Calculated properties

PET-OMat-S (machine-learned potential) run on LaAg₄Ga₂ in I4/mmm finished: V/N = 20.1 A^3/atom
DFT (r2SCAN) run on Na₂TlBiI₃Br₃ in P1 finished: V/N = 38.3 A^3/atom
BEEF-vdW run on Li₄SrAs₂ in R3̄m finished: V/N = 19.4 A^3/atom
AM05 run on barium monoaluminate (BaAl₂O₄) in C2 finished: V/N = 15.0 A^3/atom [experiment: BaAl2O4 (P6322): volume 14.82 Å³/atom (diffraction)]